First-principles data

We ran DD-r2SCANH on KMgPO4 [I-4] and found that its excess of the least direct gap over the band gap by DD-r2SCANH is 0.00 eV. When Li2ThO3 [No. 65] is calculated with HSE06, the calculated band gap is 5.03 eV. We ran r2SCAN+rVV10 on TaTe2 [No. 166] and found that its volume is 27.6 Å³/atom. When TaTe2 (C2/m) is measured, the volume is 26.32 Å³/atom (diffraction). We ran r2SCAN+U on CoF3 [No. 140] and found that its density is 3.49 g/cm³. Experimentally, CoF3 (phase not stated) has a density of 3.88 g/cm³ (hexagonal crystals). When PbBeF4 [No. 154] is calculated with PBE, the density is 4.67 g/cm³, the energy above competing phases is -15 meV/atom and the cohesive energy is 4.71 eV/atom. We ran r2SCAN+D4 on V2Pt3 [Cmmm] and found that its calculated band gap is 0.00 eV. We ran PBE on Cs2Tl7I9 [No. 69] and found that its volume is 77.1 Å³/atom. We ran r2SCAN+rVV10 on Tl2F3 [P21/c] and found that its density is 7.91 g/cm³ and its cohesive energy is 3.45 eV/atom. We ran a study of an altermagnet's splitting in HSE06 (with r2SCAN's k-mesh correction) on KMoF4 [P21] and found that its mean altermagnetic splitting in HSE06 is 0.010 eV. When BaPbBr4 [No. 123] is calculated with r2SCAN+rVV10, the net magnetic moment is 0.00 μB/atom. We ran r2SCAN on ScZrIn2 [No. 123] and found that its formation energy is -0.49 eV/atom. When Li2BC5 [No. 63] is calculated with PBE, the density is 2.25 g/cm³, the energy above competing phases is 31 meV/atom, the cohesive energy is 6.21 eV/atom and the states at Fermi level is 0.13 per eV per atom. We ran the learned potential PET-MAD (on structures that it relaxed and DFT didn't) on LiZnPS4 [No. 82] (ion: Li, by: interstitial) and found that its migration barrier for interstitial Li, by a learned potential is 0.52 eV and its migration barrier for interstitial Li in all three directions, by a learned potential is 0.52 eV. We ran r2SCAN+U on double perovskite Ca2MnWO6 and found that its formation energy is -2.79 eV/atom. We ran r2SCAN on HfAuIn [No. 216] and found that its net magnetic moment is 0.00 μB/atom. We ran r2SCAN on Mg2ZnMn3O8 [No. 12] and found that its volume is 10.6 Å³/atom. We ran r2SCAN on MgRh2Cd [No. 225] and found that its volume is 15.6 Å³/atom. We ran PBE on CaLaScO4 [No. 36] and found that its density is 4.74 g/cm³, its energy above competing phases is 80 meV/atom and its cohesive energy is 6.52 eV/atom. When PaCuSi [No. 194] is calculated with r2SCAN, the formation energy is -0.47 eV/atom. When Li2MnN2 [P-3m1] is calculated with r2SCAN, the volume is 8.3 Å³/atom. When CeFe5Rh10 [No. 139] is calculated with r2SCAN, the formation energy is -0.22 eV/atom. We ran r2SCAN on W2N3 [No. 115] and found that its formation energy is -0.34 eV/atom. When RaSi2O3S2 [No. 36] is calculated with HSE06, the calculated least direct gap is 4.85 eV. When ZnIn2SnN4 [No. 6] is calculated with r2SCAN, the volume is 14.6 Å³/atom.